Crystal, Space group, Case, experimental value, Method, Remark, Result
AsBe₂PSr(100) surface, "I4mm, no. 107", slab thickness = 7.4 Å, -, TASK, "doubtful: the cells may differ in a second way, such as a distortion that only some of them made, so their differences needn't come from the stated change", CBM depth below vacuum 2.79 eV
AlAs₃BGa, "Cm, no. 8", -, -, hybrid DFT (HSE06), -, calculated max. energy gap near EF 1.378 eV; calculated E_LUMO − E_HOMO 1.378 eV
AlGa₂Sb₃, "Pmm2, no. 25", "Sn atom occupying a Ga lattice site (site 2 of 3), substituted fraction x = 1/8", -, PBEsol+D3(BJ), doubtful: it includes the strain energy of another functional's geometry, substitution energy 0.80 eV
NbRh, Pmma, -, volume 15.25 Å³/atom (diffraction), SevenNet-l3i5 (machine-learned potential), -, cell volume per atom 16.2 Å³ per atom
Sr4P2ClBr, P2/m, -, -, DFT-LDA, -, θD^el 269.1 K
CuMnO₄V, "Cmcm, no. 63", -, -, DFT (PBEsol), not the ground state, largest local magnetic moment (spin contribution) 3.846 μ_B
CsRbSn2O3, R-3m, "N substituting for O, 1 in 12", -, r2SCAN+D3(BJ), -, calculated max. energy gap near EF 0.899 eV; calculated E_LUMO − E_HOMO 0.000 eV
CaNb23Au8, I-4m2, -, -, DFT (r2SCAN), -, average DOS within approximately ±0.4 eV of the Fermi level 1.044 states/eV per atom
AuAlS2, C2/m, -, -, HISS, -, G_VRH 35.97 GPa; modulus of elasticity (Hill average) 95.51 GPa; VRH Poisson's ratio 0.327; longitudinal sound velocity vl (polycrystalline) 4.745 km s⁻¹; isotropic aggregate VS 2.404 km s⁻¹; θD^el 299.5 K
CaMg₅Pt₆, "Cmmm, no. 65", -, -, r2SCAN+rVV10, -, average DOS within approximately ±0.4 eV of the Fermi level 0.229 states/eV per atom
BrCl₂IMn₂, "Cm, no. 8", "Cu atom occupying a Mn lattice site (next to 3 Br and 3 Cl), substituted fraction x = 1/8", -, Hartree-Fock, doubtful, calculated max. energy gap near EF 9.719 eV
nickel polonide (NiPo), "P6₃/mmc, no. 194", "(101̄0) surface plane, slab thickness = 7.2 Å", -, DFT (PBEsol), doubtful, average DOS within approximately ±0.2 eV of the Fermi level 0.690 states/eV per atom
P₂TiW, "P3̄m1, no. 164", -, -, DFT (r2SCAN), -, calculated VBM–CBM gap 0.00 eV
ordered Hf₀.₂₅Ti₀.₇₅O₂, "Cm, no. 8", "neutral Ti vacancy defect (site 2 of 3), supercell size: 36 atoms", -, r2SCAN+rVV10, -, net μ_spin per cell 4 μ_B; largest local magnetic moment (spin contribution) 0.743 μ_B
AgAl₃Ni₂(112̄0) surface, "P3m1, no. 156", slab thickness = 5.6 Å, -, DFT-LDA, -, work function 4.43 eV
O₇PbTi₃, "P2₁/m, no. 11", -, -, hybrid DFT (HSE06), -, onset energy of strong light absorption (abs. coeff. 10/μm) 4.310 eV; optical reflectivity at a wavelength of 589 nm 17.08 %; n(589 nm) 2.409; absorption index k at 589 nm 0.000; n(193 nm) 2.252; absorption index k at 193 nm 1.461
Ba8Pt2Pd3, C2/m, "neutral Pd vacancy (site 1 of 2), 26-atom cell", -, DFT (r2SCAN), -, mean outward displacement of first-shell atoms from the defect site 0.119 Å; maximum atomic displacement in the host lattice 0.130 Å
MnB, Cmcm, "(001) surface, 17.6 Å film", -, HSEsol, -, work function 4.47 eV
Ti8N3O2, C2/m, "(110) surface, 5.0 Å film", -, PBEsol+DMFT, -, highest long-lived on-site d-electron moment in the paramagnetic (PM) phase 0.405 μ_B; highest instantaneous on-site magnetic moment of the d electrons 1.633 μ_B; quasiparticle mass renormalization 1.284
Mg₂Pd₅Y, "I4/mmm, no. 139", "Pb atom occupying a Mg lattice site, substituted fraction x = 1/8", -, hybrid DFT (HSE06), doubtful: it includes the strain energy of another functional's geometry, substitution energy 0.89 eV
Nb₄Sn₃, "I4/mmm, no. 139", "Ga atom occupying a Sn lattice site (14-fold site), substituted fraction x = 1/15", -, PET-OMat-S (machine-learned potential), -, substitution energy -0.14 eV
Ga₃O₉ScY₂, "P6₃, no. 173", -, -, DFT (PBEsol), -, average electron effective mass 0.39 m0
Mo₅Ta₃, "Im3̄m, no. 229", "neutral H interstitial, supercell size: 32 atoms", -, rev-vdW-DF2, -, average DOS within approximately ±0.4 eV of the Fermi level 0.563 states/eV per atom
BaBiLiTe₃, "P2₁/m, no. 11", -, -, DFT (r2SCAN), -, formation energy per atom -1.10 eV atom⁻¹